Computed values

DD-r2SCANH with spin-orbit coupling run on LaCd₂SbO₆ (Pc) finished: smallest vertical gap relative to the band gap Eg, both from DD-r2SCANH = 0.00 eV
r2SCAN+rVV10 run on LiSbBr₄ (Pnna) finished: total magnetic moment per atom = 0.00 μ_B/atom
r2SCAN+rVV10 run on BaAl2TeI6 (P-1) finished: E_form = -1.11 eV atom⁻¹
r2SCAN+U+rVV10 run on Cs2CdVBr6 (Fm-3m) finished: electron DOS mass = 0.30 m₀, minimum energy separation to the next conduction band for states near the CBM = 0.22 eV, smallest principal value of the conduction-band effective mass tensor = 0.31 m₀, effective electron mass mn* in the direction of largest mass = 0.31 m₀, energy of the next band above the CBM at the same k-point, relative to the CBM = 0.27 eV, m*_DOS,h = 4.83 m₀
anisotropic Eliashberg theory in PBEsol run on Ca₂TlPb (Fm3̄m) finished: superconducting critical temperature Tc (anisotropic Migdal–Eliashberg) = 0.5 K
DFT (r2SCAN) run on ZrAsSe (P4/nmm) finished: atomic volume = 19.9 Å3/atom
DFT (PBEsol) run on KZnP (P63/mmc) finished: mean relative phonon linewidth at 300 K (BTE, PBEsol) = 1.1 %, phonon thermal conductivity κph in the direction where it is lowest, from the Boltzmann equation with the PBEsol functional at 300 K = 2.24 W m⁻¹ K⁻¹, ratio of highest to lowest directional lattice thermal conductivity at 300 K from the Boltzmann transport equation with PBEsol = 3.13, lattice thermal conductivity along the most conductive direction at 300 K from the Boltzmann transport equation with PBEsol = 7.01 W m⁻¹ K⁻¹, phonon mean free path at 50% cumulative lattice thermal conductivity at 300 K (BTE, PBEsol) = 18.3 nm, PBEsol-BTE mean phonon thermal conductivity at 300 K neglecting phonon-isotope scattering = 5.63 W m⁻¹ K⁻¹
r2SCAN, for the best-conducting or the mean polarisation run on RbZr₃C₂O₂ (P6₃/mmc), wavelength: 633, thickness: 10 finished: first plasmon energy Ep (best-conducting or mean polarisation) = 1.36 eV, interband onset energy (interband ε₂ = 1, best-conducting or average polarisation) = 1.44 eV
DFT (r2SCAN) run on V₃Re₄Si (R3̄m) finished: ρ_calc = 14.14 g/cm³, decomposition energy ΔEd (compound minus competing phases) = -2 meV per atom, cohesive energy Ec = 6.52 eV atom⁻¹, electronic density of states at the Fermi level N(EF) = 0.59 per eV per atom
DFT (r2SCAN) run on La₂O(CN₂)₂ (C2/c) finished: atomic volume = 13.9 Å3/atom; vs measured: volume 13.86 Å³/atom (diffraction)
hybrid DFT (HSE06) run on trigonal potassium hexafluorogermanate finished: calculated band gap = 8.84 eV
r2SCAN+rVV10 run on CaHTeI (Pmn2₁) finished: total magnetic moment per atom = 0.00 μ_B/atom